{"compound": "orthorhombic GaSBr", "space_group": "Pmn21", "system": "two-dimensional crystal, layer count 1", "method": "DFT (LDA)", "formation energy from the elements [eV per atom]": -0.96}
{"compound": "orthorhombic SnPb3S2Se2", "space_group": "Pmm2", "system": "V(S)^{0} center (site 1 of 2), 32-atom simulation cell, with respect to the elemental phases", "method": "SCAN", "remark": "doubtful: it includes the strain energy of another functional's geometry", "formation energy [eV]": 2.15}
{"compound": "hexagonal InPd2Sb", "space_group": "P-6m2", "system": "Sn(In) center, 1 of 8 replaced", "method": "N12", "electronic DOS in a window of about ±0.4 eV centered on the Fermi energy [states/eV per atom]": 0.493}
{"compound": "NiAs-type MgTe", "space_group": "P63/mmc", "system": "Ta substituting for Mg, 1 in 36", "method": "DFT-HSE06", "computed largest eigenvalue gap in the neighborhood of the Fermi level [eV]": 0.600, "total spin moment per cell [μ_B]": 3, "maximum local spin moment [μ_B]": 1.965, "observed": "undoped MgTe (F-43m): band gap = 3.6 eV"}
{"compound": "M-YTaO4", "space_group": "C2/c", "system": "(110) surface, 14.2 Å film", "method": "DFT-r2SCAN", "IP [eV]": 5.51}
{"compound": "trigonal Ni2PdCo", "space_group": "P3m1", "method": "MACE-MPA-0 (machine-learned potential)", "formation energy from the elements [eV per atom]": 0.09}
{"compound": "tetragonal Ga2PdPtCa", "space_group": "P4/nmm", "system": "Ga(Pd)^{0} center, 30-atom simulation cell, with respect to the elemental phases", "method": "DFT-HSE06", "remark": "doubtful: it includes the strain energy of another functional's geometry", "formation energy [eV]": 1.39}
{"compound": "ScHf3Al8", "space_group": "P3m1", "system": "neutral Al vacancy (site 3 of 4), 36-atom cell", "method": "DFT-r2SCAN", "average outward displacement of the defect's nearest neighbors [angstrom]": -0.145, "displacement d_max of the most displaced host atom [angstrom]": 0.242}
{"compound": "tetragonal Al8Mn4Ca", "space_group": "I4/mmm", "system": "Ni(Mn) center, dopant: Ni, 12.5%", "method": "DFT-r2SCAN", "unit cell dimension a [angstrom]": 8.854, "lattice parameter c [angstrom]": 5.202}
{"compound": "monoclinic Sn2Sr6O", "space_group": "P21/c", "system": "V(Sr)^{0} center (site 3 of 3), 36 atoms per supercell", "method": "DFT-PBEsol", "average outward displacement of the defect's nearest neighbors [angstrom]": 0.165, "displacement d_max of the most displaced host atom [angstrom]": 0.352}
{"compound": "tetragonal LaBaS2F", "space_group": "P4/nmm", "method": "DFT-r2SCAN", "hole eff. mass (directional harmonic avg.) [mₑ]": 1.718}
{"compound": "monoclinic In2Ag2GeSe6", "space_group": "Cc", "system": "V(Ge)^{0} center, 44-atom simulation cell, with respect to the elemental phases", "method": "DFT-HSE06", "remark": "doubtful: it includes the strain energy of another functional's geometry", "formation energy [eV]": 2.66}
{"compound": "tetragonal Cu3CoSc4", "space_group": "P4/mmm", "system": "Au(Cu) center (site 1 of 2), 1 of 12 replaced", "method": "r2SCAN+rVV10", "electronic DOS in a window of about ±0.4 eV centered on the Fermi energy [states/eV per atom]": 0.653, "spin polarization around the Fermi energy [%]": 3.01, "maximum local spin moment [μ_B]": 1.286}
{"compound": "hexagonal Nb5BGe3", "space_group": "P63/mcm", "system": "V(Ge)^{0} center, 36 atoms per supercell", "method": "AM05", "electronic DOS in a window of about ±0.4 eV centered on the Fermi energy [states/eV per atom]": 0.505}
{"compound": "monoclinic ZnCdMgS3", "space_group": "Cm", "system": "V(Mg)^{0} center, 36-atom simulation cell, with respect to the elemental phases", "method": "DFT-PBEsol", "formation energy [eV]": 5.71}
{"compound": "rhombohedral PbCsAs", "space_group": "R3m", "system": "(010) surface, slab thickness = 10.9 Å", "method": "SG4", "IP [eV]": 2.89}